Computed values

At the HSE06@PBE level, SnSiGe2O8 (C2/c) shows a calculated energy gap of 3.78 eV.
At the PBEsol level, CrNbN2 (P4/mmm) (spins alternating (100) planes) shows a calculated energy gap of 0.00 eV.
According to LDA, calcite-type NaNO3 (sheared by +1.5% between the [0001] and [11-20] axes) has a calculated energy gap of 2.91 eV.
At the PBEsol level, PbSiGe6 (Amm2) (-1.6% uniaxial strain along [010]) shows a calculated energy gap of 0.00 eV.
At the r²SCAN level, Sn2Pd2Mg (P4/nmm, tetragonal) shows a calculated energy gap of 0.00 eV.
At the PBE0@PBE level, TaYO4 (P-4m2, tetragonal) shows a calculated energy gap of 5.04 eV. When TaYO4 (phase not stated) is measured, the optical gap is 5.0 eV (luminescence excitation spectrum).
At the LDA level, ordered Cd1.5Zn1.5CTe (Cmm2, orthorhombic) shows a calculated energy gap of 0.00 eV.
At the r2SCAN+SOC level, a sheet of LaTe2I2 shows a calculated energy gap of 1.33 eV.
At the r²SCAN level, ordered GeS0.5Se0.5 (P4/nmm, tetragonal) shows a calculated energy gap of 0.73 eV. Experiment gives GeS0.5Se0.5 (alloy, Pnma) a band gap of 1.28 eV (optical absorption).
At the PBEsol level, CrN (P-6m2, hexagonal) shows a calculated energy gap of 0.00 eV.
At the rev-vdW-DF2 level, CdSnO2 (Cm, monoclinic) ((010) plane strained biaxially by -1.5%) (remark: doubtful: the gap is so narrow that the bands may be crossed or inverted) shows a calculated energy gap of 0.03 eV.
At the PBE level, Ta2HfS5Se (P3m1, trigonal) shows a calculated energy gap of 0.00 eV.
At the GW (G₀W₀@PBE) level, ZnSiN2 (P3m1, trigonal) (+2% [0001] uniaxial strain, lateral dimensions fixed) shows a calculated energy gap of 1.59 eV.
At the PBE0@PBE level, AuAgClI (Pmm2, orthorhombic) shows a calculated energy gap of 1.71 eV.
According to LDA, Fe3Mn (C2/m, monoclinic) (+1.5% [100] uniaxial strain, lateral dimensions fixed) has a calculated energy gap of 0.00 eV.
At the WC level, BiSn (Cmce, orthorhombic) shows a calculated energy gap of 0.00 eV.
According to r2SCAN+rVV10, ReMo2TaS8 (Pmm2, orthorhombic) (-1.5% biaxial strain in (010), no Poisson relaxation) has a calculated energy gap of 0.75 eV.
At the LDA level, Zn4SSe3 (P-6m2) (remark: doubtful: it relaxed to a cell whose proportions differ from the given one's by over 8%) shows a calculated energy gap of 0.10 eV.
At the GW (G₀W₀@LDA) level, zinc-blende BeS (ε_[001] = -2%, uniaxial) shows a calculated energy gap of 4.36 eV. As measured, unstrained BeS (F-43m) has a band gap of 5.5 eV.
At the PBE level, Ru2Co (P-3m1, trigonal) (using the CoAl2 cell parameters) shows a calculated energy gap of 0.00 eV.
According to HSE06, Au3RbPI (P3m1, trigonal) (sheared by +1.5% between the [11-20] and [0001] axes) has a calculated energy gap of 0.65 eV.
At the GW (G₀W₀@PBE) level, AlBN2 (P3m1, trigonal) (ε_[0001] = +2.4%, uniaxial) shows a calculated energy gap of 5.21 eV.
At the optB88-vdW level, NiAl2Co (Cm, monoclinic) shows a calculated energy gap of 0.00 eV.
According to r²SCAN, cubic Laves phase Al2Sc (10 GPa) has a calculated energy gap of 0.00 eV. In the lab, Al2Sc (C15 (Cu2Mg type), Fd-3m) at ambient pressure shows a band gap of 0 eV (a metal, no gap).
According to PBEsol, ordered GaTe0.5S0.5 (R-3m, rhombohedral) ((10-10) plane strained biaxially by -1%) has a calculated energy gap of 0.00 eV.
At the GW (G₀W₀@PBE) level, NaNO2 (Imm2) shows a calculated energy gap of 6.62 eV. Experimentally, it has an optical gap of 3.22 eV (77 K, optical absorption onset).
At the GW (G₀W₀@PBE) level, InSc2N3 (P-3m1, trigonal) ((0001) plane strained biaxially by +2%) shows a calculated energy gap of 2.11 eV.
According to LDA, PbLi2GeS4 (P-42_1m, tetragonal) has a calculated energy gap of 0.00 eV. In experiments on PbLi2GeS4 (tetragonal, I-42m), the band gap is 2.41 eV.
At the HSE06@PBE level, In2GeSiO7 (Cm, monoclinic) shows a calculated energy gap of 3.95 eV.
At the HSE06@PBE level, Ge3SiO8 (P2) (-1.5% biaxial strain in the (100) plane) shows a calculated energy gap of 4.80 eV.
At the HSE06 level, 2H delafossite CoAgO2 (remark: doubtful: the step to a band edge, which was taken from another method's bands, may not hold here) shows a calculated energy gap of 2.61 eV.
At the WC level, ordered Sn0.5Ge0.25Si0.25 (R3m, rhombohedral) ((0001) plane strained biaxially by +3.6%) shows a calculated energy gap of 0.00 eV.